Computed values

| crystal | symmetry | system | method | result | experiment |
|---|---|---|---|---|---|
| L21 Ni2TiGa | - | - | DFT (PBE) | E_form -0.54 eV per atom | formation enthalpy = -170 kJ/mol (give or take 0.023, by high-temperature direct reaction calorimetry) |
| cubic TlRa2SbO6 | Fm-3m | - | DFT (r2SCAN) | E_form -2.04 eV per atom | - |
| cubic bismuth orthoborate (BiBO3) | P2_13 | - | hybrid DFT (HSE06) | calculated Eg 5.46 eV | - |
| triclinic P2OSI6 | P1 | - | hybrid DFT (HSE06) | calculated Eg 2.06 eV | - |
| orthorhombic Mn6PtAu2 | Fmmm | - | DFT (r2SCAN) | E_form -0.41 eV per atom | - |
| cubic perovskite rubidium manganese trichloride | - | - | DFT (r2SCAN) | volumetric mass density 3.22 g cm⁻³; ΔE vs. competing phases -13 meV per atom; cohesive energy 3.50 eV per atom | RbMnCl3 (hexagonal, hexagonal BaTiO3 type, P63/mmc): density = 3.1 g/cm³ (immersion) |
| Mg3GeS4 | Cmmm | - | r²SCAN+rVV10 | E_form -1.28 eV per atom | - |
| cubic nickel rhodite (NiRh2O4) | Fd-3m | - | DFT (r2SCAN) | largest atom-resolved magnetic moment 1.52 Bohr magnetons; μ0M 0.00 T; ferromagnetic stabilization energy relative to the lowest competing magnetic order -7 meV per magnetic atom | - |
| tetragonal Ba2ReO4 | I4/mmm | - | r²SCAN linear response | magnon bandwidth from linear-response theory 285 meV; Curie-Weiss temperature from linear response -1136 K; linear-response magnon speed 126.0 km s⁻¹; molecular-field Néel point from a linear-response calculation 1271 K | - |
| tetragonal FeO(SeO4) | P4/n | - | r²SCAN+U | volumetric mass density 4.49 g cm⁻³; total DOS at the Fermi energy 0.24 per eV per atom | - |
| rhombohedral Y2Ni3Ir | R-3m | element: H | DFT (r2SCAN) | average binding energy Eb of H in the voids of the host lattice 0.19 eV per atom; volumetric strain ΔV/V0 due to filling with H 12.3 %; inserted H per f.u. 3; energy above competing phases after full H insertion 140 meV per atom; ΔV per inserted H atom 3.9 Å^3 | - |
| orthorhombic CsAsTeO6 | Imma | - | DFT (r2SCAN) | E_form -1.37 eV per atom | - |
| orthorhombic RbSnSb | Imm2 | - | r²SCAN+rVV10 | volume 36.9 Å³ per atom | - |
| triclinic CaNi2O5 | P-1 | - | r²SCAN+U | volumetric mass density 4.44 g cm⁻³ | - |
| cubic GdWRu2 | Fm-3m | - | DFT (r2SCAN) | E_form 0.14 eV per atom | - |
| hexagonal CaEu2Te3 | P6_322 | - | r²SCAN+U, with Eu²⁺ and U = 5 eV | lowest empty 4f level in r2SCAN+U 9.3 eV; position of the highest occupied 4f level (r2SCAN+U) -1.0 eV | - |